Computed values

SnSi3 (P-3m1), at 1.5 GPa; PET-OMat-S (machine-learned potential); volume 23.4 Å³/atom
InGa$_3$Te$_2$Se$_2$ (No. 160), (0001) plane strained biaxially by -1%; rVV10; lowest optical phonon at the zone centre (negative if imaginary) 19.06 cm⁻¹
BaMnSO (P21/m); HSE; volume 20.4 Å³/atom
Ba$_2$Pt$_3$Ga (No. 25); BEEF-vdW; volume 27.2 Å³/atom
ZrV$_2$N (No. 129); r²SCAN; volume 13.0 Å³/atom
Na2SrBiF (P4/mmm); LDA (remark: doubtful: the gap is so narrow that the bands may be inverted); mean electron effective mass 0.07 m_e
ScV$_2$N$_3$ (No. 71); PBEsol+DMFT; calculated band gap 0.00 eV
MgZr$_6$Al (No. 123); LDA; density of states within about 0.2 eV of the Fermi level 0.834 states/eV per atom
phi-AgIn$_2$; HISS; volume 22.4 Å³/atom; vs measured: volume = 22.17 Å³/atom (diffraction)
Be2CdZn3Te6 (P3m1), +4.5% shear strain between [1-100] and [11-20]; DD-PBE0+SOC; calculated band gap 1.77 eV
Ga$_2$Al$_3$P$_2$Sb$_3$ (No. 160); SOGGA; mean electron effective mass 0.19 m_e
In2TeSe (Cm); HISS+SOC; calculated smallest direct gap 1.763 eV